DFT results

MgCa₂F₆ [P3̄1m], [0001] axis strained uniaxially by +1.5%
functional: PBEsol
average volume per atom: 13.5 A^3/atom

gamma-CuBr [F-43m]
functional: MS0
average volume per atom: 22.6 A^3/atom
experimental value: volume = 23.03 Å³/atom (diffraction)

Ba₂Nb₂O₇ [C2/m], [010] axis strained uniaxially by -1.5%
functional: LDA
average volume per atom: 19.3 A^3/atom

Ta₂AlCo₅ [C222], [100] axis strained uniaxially by +1.2%
functional: EAM (force field)
average volume per atom: 13.0 A^3/atom

NaKS [P4/nmm]
functional: r2SCAN
average volume per atom: 27.6 A^3/atom

AgInBr2I2 [P1]
functional: MS0
average volume per atom: 40.7 A^3/atom

CdPb3SeTe3 [R3m]
functional: SevenNet-l3i5 (machine-learned potential)
average volume per atom: 32.3 A^3/atom

lead(IV) oxide (PbO₂) [C2/m], [010] axis strained uniaxially by +1%
functional: PET-OMat-S (machine-learned potential)
average volume per atom: 15.6 A^3/atom
experimental value: unstrained PbO2 (P42/mnm): volume = 13.87 Å³/atom (diffraction)

In₂AlPSb₂ [I4̄m2]
functional: MACE-MPA-0 (machine-learned potential)
average volume per atom: 30.6 A^3/atom

Re₅Ga [Cmmm], +3% (100) biaxial strain
functional: rev-vdW-DF2
average volume per atom: 15.1 A^3/atom

Nb3Mo2 [I4/mmm]
functional: r2SCAN
average volume per atom: 16.9 A^3/atom

Ba₂Sr₂Mg₄Si₃Ge [I4mm]
functional: r2SCAN+SOC
average volume per atom: 27.3 A^3/atom

B8 barium monoxide
functional: LDA
average volume per atom: 19.6 A^3/atom

Ca₅As₇P [Cm]
functional: r2SCAN
average volume per atom: 25.0 A^3/atom

HfZrRu₂As₂ [P4̄m2]
functional: r2SCAN
average volume per atom: 18.6 A^3/atom

Hf₅Cd [P4/mmm]
functional: PBEsol
average volume per atom: 21.2 A^3/atom